crystal, symmetry, case, theory, remark, bulk modulus [GPa], measured
Ba1 Co2 Si2, I4/mmm, -, PET-OMat-S (machine-learned potential), -, 75, -
Rb1 Sb1 Te2, R3m, -, PET-OMat-S (machine-learned potential), -, 24, -
Fe1 O1 Sn2 Ti5, Cm, -, SevenNet-0 (machine-learned potential), -, 119, -
ZrTiPd2Si2, I-4, -, PET-OMat-S (machine-learned potential), -, 122, -
N2 Pb1 Si1 Ti4, P-6m2, at the lattice parameters of Ti4SnSiN2, r²SCAN, -, 177, -
Au2 Zr3, I4/mmm, -, PET-MAD-S 1.6 (machine-learned potential), -, 102, -
NbCu3Al, Cmcm, -, GGA-PBEsol, -, 166, -
bismuth(III) telluride, Imm2, -, GGA-PBEsol, -, 27, Bi2Te3 (R-3m): bulk modulus = 37.4 GPa (at room temperature)
Al6 Mo1 Nb1, P4/mmm, -, GGA-PBEsol, -, 140, -
Cl1 O4 Rb1, P42/nmc, -, GGA-PBEsol, -, 15, Cl1 O4 Rb1 (Pnma): bulk modulus = 17.1 GPa
Pd1 Ru3 Zr8, P4/mmm, -, r²SCAN, -, 139, -
zirconium tin carbide, P63/mmc, at the lattice parameters of Zr2GeC, GGA-PBEsol, -, 208, -
Ca3 Cu7 Mg1 Zn1, R-3m, R-3m atomic arrangement with 100% mixed pairs, GGA-PBEsol, -, 75, -
Au5 Cr3, Cmmm, -, PET-OMat-S (machine-learned potential), not the ground state, 118, -
AgGaGeSe4, I-4, -, vdW-DF-C09, -, 40, -
C15 HfNi2, Fd-3m, -, HSE, -, 187, -
Cd1 Li2 S2 Se2 Si1, C2, -, r²SCAN, -, 42, -
Al1 Ga2 N2 P1, Imm2, -, GGA-PBEsol, -, 139, -
In2 O2 S3 Sr2, C2/m, -, MACE-MPA-0 (machine-learned potential), -, 51, -
Al2 Ga2 N5 Sc1, C2, -, MACE-MPA-0 (machine-learned potential), -, 162, -
Mg1 S3 Se2 Zn4, Imm2, -, HSE, -, 66, -
Co1 Pt9 W2, P4/mmm, -, GGA-PBEsol, -, 287, -
PdNi2Zn, P4/mmm, on the lattice of PdNi2Al, GGA-PBEsol, -, 191, -
Fe2NiSn, P4/mmm, -, HISS, -, 122, -
Au4 Pt1 Sr1, P-6m2, -, SevenNet-l3i5 (machine-learned potential), -, 105, -
Ag1 I1 Ni2 O6, R3, -, GGA-PBEsol, "not the ground state; doubtful: the run may have ended in a false, metastable or unconverged electronic or spin state", 139, -
In3 Pd4, R-3, -, PET-OMAD-S (machine-learned potential), -, 127, -
ordered AlP0.5Sb0.5, P3m1, at the lattice parameters of Ga2PSb, r²SCAN, -, 72, -
Ag3 S4 Tl1 Zr1, P-43m, -, HSE, -, 33, -
SrMg3PbN4, P-1, P1 order with 27% unlike pairs, PET-MAD-S 1.6+D3(BJ) (machine-learned potential), -, 94, -
Mo2Cu3Ni3, P-6m2, -, PET-OMat-S (machine-learned potential), -, 191, -
Cu4 Np1 O5, I4/m, -, GGA-PBEsol, -, 158, -